We ran PBE+D3(BJ) on tetragonal BiOCl in P4/nmm (+1% uniaxial strain along [001]) (remark: without LO-TO splitting) and found that its highest-frequency Γ mode without LO–TO splitting is 467 cm⁻¹.

We ran PBEsol on cubic perovskite lead titanium oxide (initial space group: Pm-3m) (remark: without LO-TO splitting) and found that its highest-frequency Γ mode without LO–TO splitting is 486 cm⁻¹. Measurements on PbTiO3 (tetragonal perovskite, P4mm) find a highest zone-centre phonon of 626.8 cm⁻¹ (ceramic, 300 K, unpolarised Raman).

We ran PET-MAD-S 1.6 (machine-learned potential) on epsilon-elemental iron (remark: without LO-TO splitting) and found that its highest-frequency Γ mode without LO–TO splitting is 300 cm⁻¹.

We ran PBEsol on GaSc4N5 in I4/m, tetragonal (remark: without LO-TO splitting) and found that its highest-frequency Γ mode without LO–TO splitting is 570 cm⁻¹.

We ran PBE on a sheet of SnGeSe4 (+2.4% biaxial strain in its plane) (remark: without LO-TO splitting) and found that its highest-frequency Γ mode without LO–TO splitting is 262 cm⁻¹.

We ran PET-OMAD-S (machine-learned potential) on WVB2 in Pmm2 (remark: doubtful: it relaxed to a cell whose proportions differ from the given one's by over 8%; without LO-TO splitting) and found that its highest-frequency Γ mode without LO–TO splitting is 990 cm⁻¹.

We ran PBE on HfZr2TiS8 in P-42m, tetragonal (remark: without LO-TO splitting) and found that its highest-frequency Γ mode without LO–TO splitting is 372 cm⁻¹.

We ran Tersoff (force field) on cubic gallium(III) nitride (remark: without LO-TO splitting) and found that its highest-frequency Γ mode without LO–TO splitting is 788 cm⁻¹. Measurements on it find a highest zone-centre phonon of 552 cm⁻¹.

We ran PBEsol on SnSi3Ge4 in P-43m, cubic (remark: without LO-TO splitting) and found that its highest-frequency Γ mode without LO–TO splitting is 385 cm⁻¹.

We ran PET-OMat-S (machine-learned potential) on InGa3Al2N6 in P-4m2 (-0.75% biaxial strain in the (110) plane) (remark: without LO-TO splitting) and found that its highest-frequency Γ mode without LO–TO splitting is 756 cm⁻¹.

When cubic aluminium nitride in F-43m, cubic (+2% strain applied along the [001] axis) is calculated with PBE (remark: without LO-TO splitting), the highest-frequency Γ mode without LO–TO splitting is 638 cm⁻¹. Experimentally, AlN (F-43m) has a highest zone-centre phonon of 646 cm⁻¹ (film, infrared spectroscopic ellipsometry).

When Ga6PAs5 in P3m1, trigonal is calculated with SevenNet-l3i5 (machine-learned potential) (remark: without LO-TO splitting), the highest-frequency Γ mode without LO–TO splitting is 332 cm⁻¹.

We ran LDA on Cd3Bi2S2Cl8 in C2/m, monoclinic (remark: without LO-TO splitting) and found that its highest-frequency Γ mode without LO–TO splitting is 359 cm⁻¹.

When wurtzite aluminium antimonide (biaxially strained by -2.25% in the (10-10) plane, cell otherwise fixed) is calculated with PET-MAD-S 1.6+D3(BJ) (machine-learned potential) (remark: without LO-TO splitting), the highest-frequency Γ mode without LO–TO splitting is 347 cm⁻¹. Measurements on unstrained AlSb (F-43m) find a highest zone-centre phonon of 319 cm⁻¹ (infrared reststrahlen reflectivity).

When AuGaBr4 in C2/m, monoclinic is calculated with PET-OMat-S+D3(BJ) (machine-learned potential) (remark: without LO-TO splitting), the highest-frequency Γ mode without LO–TO splitting is 319 cm⁻¹.

When CdScS2Cl in P2/m, monoclinic is calculated with MACE-MPA-0 (machine-learned potential) (remark: without LO-TO splitting), the highest-frequency Γ mode without LO–TO splitting is 369 cm⁻¹.